HSE06 predicts that MgGa₂GeP₄ in I4̄2m, tetragonal has a highest Γ-point phonon frequency without LO–TO splitting (HSE06) of 407 cm-1, a HSE06 IIR of the most intense line of 932 km/mol per formula unit, a volume-normalized sum of all IR mode intensities calculated with HSE06 of 16.60 km/mol per Å³ and a HSE06 intensity of the strongest IR band as a share of the total IR intensity of 33 %. r2SCAN predicts that coesite (SiO₂) in C2/c, monoclinic has a maximum zone-center phonon frequency without the nonanalytic correction of 1226 cm-1, a strength of the most intense infrared absorption line from 770 to 1250 cm⁻¹, normalised to the whole-spectrum total of 22 %, a band strength A of the most intense infrared absorption within 770–1250 cm⁻¹ of 568 km/mol per formula unit, a summed intensity of all IR-active modes within 770–1250 cm⁻¹ per unit volume of 53.70 km/mol per Å³ and a frequency of the most intense IR-active phonon from 770 to 1250 cm⁻¹ of 1069 cm-1. As measured, SiO2 (rutile (stishovite), P42/mnm) has a highest zone-centre phonon of 967 cm⁻¹ (Raman scattering). r²SCAN with the gap of HSE06, with independent particles gives Cs₃Y₂ScSe₃S₃ in Cm, monoclinic an extinction coefficient k of the film at 193 nm of 1.21 and an optical constant n of the film at a wavelength of 193 nm of 2.37. r2SCAN gives CoZn3 in I4/mmm a compression modulus of 127 GPa. r2SCAN predicts that Li2Hg in P6222 has an average volume per atom of 17.4 Å³/atom. r2SCAN predicts that the (21-31) surface of Zr5Ti3Tc in R3 has a surface energy per unit area of 1.88 J/m2. the Bethe-Salpeter equation (on r²SCAN's bands) predicts that (C₂H₆)(CH₄)(HCl)₂(PBrF₂) in P1, triclinic (gap: G0W0) has a S1 exciton binding energy (BSE) of 3.050 eV, an energy offset ΔE of the lowest optically bright exciton from the lowest singlet state of 0.000 meV, an energy difference ΔE between the first non-dark singlet state and the lowest singlet state of 0.000 meV, a total oscillator strength per unit volume of the lowest-energy bright exciton of 0.15 per nm³, an oscillator strength of the first bright exciton along its strongest polarization direction of 0.5 per nm³ and an E(S1) − E(T1) of 1557.4 meV. r²SCAN+U gives Na₂NiTiO₄ in Pbcm, orthorhombic a frequency of the lowest Γ-point optical mode of 77 cm-1.